Calculated properties

When Dy₅Si₂BO₁₃ in Pm, monoclinic is calculated with r²SCAN, the density is 7.33 g/cm³ and the energy above competing phases is 17 meV/atom. When the V_Pd⁰ defect in ZnPd₂Sc in I4/mmm, tetragonal is calculated with r²SCAN with the RPA's correction, the energy of a vacancy of Pd with the RPA's correction is 2.33 eV. In experiments on Ba3SrSi8O8N8 (P1), the volume is 13.40 Å³/atom (300 K, diffraction). When Ba3SrSi8O8N8 in P1 is calculated with HSE, the volume is 13.6 Å³/atom. We ran G0W0 from r²SCAN, before the exciton on Sr₄Ba₃O₇ in Immm, orthorhombic and found that its calculated band gap by G0W0, before the exciton is 4.51 eV.